compound & space group & system & functional & remark & result & measured \\
\hline
α-caesium chloride(110) surface & Pm-3m & 8.4 Å film & PET-OMAD-S (machine-learned potential) & - & surface formation energy 0.16 J/m^2 & - \\
rutile chromium(IV) oxide & P4$_{2}$/mnm & - & PBE & - & cell volume per atom 9.6 Å3/atom & volume = 9.50 Å³/atom (diffraction) \\
hexagonal Mn$_{3}$Ga & - & - & PBE & not the ground state; doubtful: the run may have ended in a false, metastable or unconverged electronic or spin state & net magnetic moment μ 0.97 μB/atom & saturation moment per atom = 0.015 μB (Ni3Sn type (D0_19), 0 K, from saturation magnetization) \\
ordered Si$_{1.5}$Ge$_{0.5}$C & I-4m2 & substitutional bismuth impurity at the silicon site (next to 4 C), 1 in 15 & PBEsol & - & average DOS within approximately ±0.4 eV of the Fermi level 0.242 states/eV per atom & - \\
15R-zinc monosulfide(11-20) surface & - & 3.8 Å film & PBEsol & - & valence band maximum below the vacuum level 6.15 eV & ZnS (phase not stated): ionisation energy = 7.5 eV \\
CdGeO$_{3}$ (cadmium metagermanate) & R-3c & (11-20) surface plane, 10.6 Å film & r²SCAN & doubtful: the cells may differ in a second way, such as a distortion that only some of them made, so their differences needn't come from the stated change & average nearest-neighbor distance 1.912 Å; slab thickness between the outermost nuclei 10.23 Å; minimum nearest-neighbour distance 1.782 Å & - \\
AlBN$_{2}$(010) surface & Pmc2$_{1}$ & 5.0 Å film & PBEsol & doubtful: it includes the strain energy of another functional's geometry & surface formation energy 1.76 J/m^2 & - \\
TiSiC2 & P3m1 & - & PBE & - & computed E$_{gap}$ 1.06 eV & - \\
Li$_{4}$AgCl$_{3}$Br$_{2}$ & Immm & - & PBEsol & - & Debye temperature from elastic wave velocities 270.0 K & - \\
trigonal caesium antimony bromide & P-3m1 & - & r²SCAN+D3(BJ)-ATM & - & cell volume per atom 37.4 Å3/atom & volume = 37.80 Å³/atom (diffraction) \\
Y$_{2}$ScAlO$_{6}$ & R3 & neutral yttrium vacancy (site 2 of 2), 40-atom cell & PBEsol & - & total spin magnetic moment of the cell 2.998 μ_B; largest local magnetic moment (spin contribution) 0.305 μ_B & - \\
AlH$_{3}$ (aluminum trihydride) & Pnnm & - & PET-OMAD-S (machine-learned potential) & - & heat of formation -0.01 eV atom⁻¹ & formation enthalpy = -7.1 kJ/mol (powder, DSC) \\
ordered SrHf$_{0.5}$Zr$_{0.5}$O$_{3}$(100) surface & I4/m & 11.5 Å film & HSE06 & - & valence band maximum below the vacuum level 6.95 eV & - \\
Ge$_{2}$BiSbTe$_{5}$ & R3m & neutral fluorine at an interstitial site, 36-atom cell, from the pure elements & SevenNet-l3i5 (machine-learned potential) & doubtful: it includes the strain energy of another functional's geometry & E$_{f}$ -1.78 eV & - \\
ordered Mg$_{0.25}$Cd$_{0.25}$Zn$_{0.5}$O(010) surface & Amm2 & 7.9 Å film & PBE+D3 & - & electron affinity (EA) 5.51 eV & - \\
PdSe$_{2}$ (palladium diselenide) & Pa-3 & - & LDA & - & average DOS within approximately ±0.4 eV of the Fermi level 0.562 states/eV per atom & - \\